Simulation summary

Task: estimate the HSE06 result for ordered Ta0.25Nb0.75 in Cmcm.
Answer: calculated E_g 0.00 eV

Task: estimate the HSEsol result for BaIrCoB2 in I-4m2.
Answer: cell volume per atom 16.0 Å³/atom

In experiments on TiAu2 (I4/mmm), the volume is 16.74 Å³/atom (diffraction).
Task: estimate the LDA result for TiAu2 in P4/nmm.
Answer: cell volume per atom 16.3 Å³/atom

Q: What does PET-OMat-S (machine-learned potential) give for ordered Mg0.75Zn0.25Se in R-3m?
A: The G_VRH is 30.16 GPa, the polycrystalline Young's modulus (Hill) is 77.48 GPa, the C11 is 105.3 GPa, the C12 is 41.11 GPa, the C13 is 33.21 GPa and the C33 is 113.5 GPa.